Simulation summary

Within HSE06, the (11-20) surface of CdS (R3m) (8.2 Å film) is found to have a theoretical direct band gap of 2.730 eV. Experiment gives bulk CdS (greenockite, P63mc) a band gap of 2.4 eV.

tetragonal Y₅SbBi₄ (I4/m) was studied in OFR2, where its DOS within ~0.2 eV of E_F equals 0.130 states/eV per atom.

Within r²SCAN, tetragonal Ba₂YO₃F (P4/nmm) is found to have a theoretical band-gap energy of 3.87 eV.

orthorhombic BaPtNiAl₅ (100) (Imm2) (t_film = 6.2 Å) was studied in HSE06, where its DOS within ~0.2 eV of E_F equals 0.463 states/eV per atom.

tetragonal Y₄BiTe₃ (100) (I4/mmm) (t_film = 15.3 Å) was studied in r²SCAN, where its E_vac − E_F equals 3.10 eV.

A neutral Ni vacancy in YbNi2 (Fd-3m) (24-atom cell) was studied in r²SCAN, where its DOS within ~0.4 eV of E_F equals 0.732 states/eV per atom.

tetragonal Na₅HCl₄ (100) (I4/mmm) (t_film = 5.9 Å) was studied in r²SCAN, where its surface energy γ equals 0.40 J/m².

Within PET-OMat-S (machine-learned potential), monoclinic HfTaNb₄B₈ (C2/m) is found to have a Voigt–Reuss–Hill shear modulus of 202.4 GPa, a Young's modulus E in the Hill approximation of 483.5 GPa, a frequency of the highest optical mode at Γ in the computed cell of 726.9 1/cm, an alloy formation enthalpy from the Immm parent compounds HfNb₂B₄ and TaNb₂B₄ of -5.383 meV/atom, a VRH Poisson's ratio of 0.195 and a polycrystalline longitudinal elastic wave velocity v_l of 7.673 km/s.

Cl substituting for Br (site 2 of 2) in RbK2SbBr6 (R3) (1 in 18) was studied in HSE06, where its substitution energy equals -0.26 eV.

Within LDA, W_Se (site 1 of 2) in gamma-gallium selenide (R3m) (1 out of 14) (remark: doubtful) is found to have a theoretical widest gap in the density of states around E_F of 0.349 eV. Measurements on undoped GaSe (R3m) find a band gap of 2.01 eV (295 K, photoluminescence peak).

Within HSE06, the (110) surface of CaPtAl4 (Cmcm) (8.1 Å film) (remark: doubtful: it includes the strain energy of another functional's geometry) is found to have a surface energy γ of 1.33 J/m².

A film, in (001) orientation, of germanium ditelluride (around 12 angstroms thick, outermost tellurium swapped out for selenium) was studied in BEEF-vdW, where its E_vac − E_CBM equals 4.97 eV.

N_O (site 2 of 6) in orthorhombic SrLa₃Ti₄O₁₂ (Pmm2) (1 out of 24) was studied in r²SCAN, where its substitution energy equals 2.46 eV.

orthorhombic ordered Cd₀.₂Zn₀.₈S₀.₆Te₀.₄ (Imm2) was studied in GGA-PBEsol, where its harmonic mean of the directional hole effective masses equals 0.505 m_0, its Voigt–Reuss–Hill shear modulus equals 24.87 GPa, its Young's modulus E in the Hill approximation equals 65.79 GPa, its VRH Poisson's ratio equals 0.323 and its polycrystalline longitudinal elastic wave velocity v_l equals 4.306 km/s.

Within HSE06, rhombohedral Zr₂Nb₂C₃ (11-20) (R-3m) (t_film = 4.8 Å) is found to have an E_vac − E_F of 3.38 eV.

A nanosheet of rhombohedral ScSiSe₃ (R-3) (2 ML) was studied in HSE06+D3(BJ), where its conduction-band effective mass equals 0.49 m_0.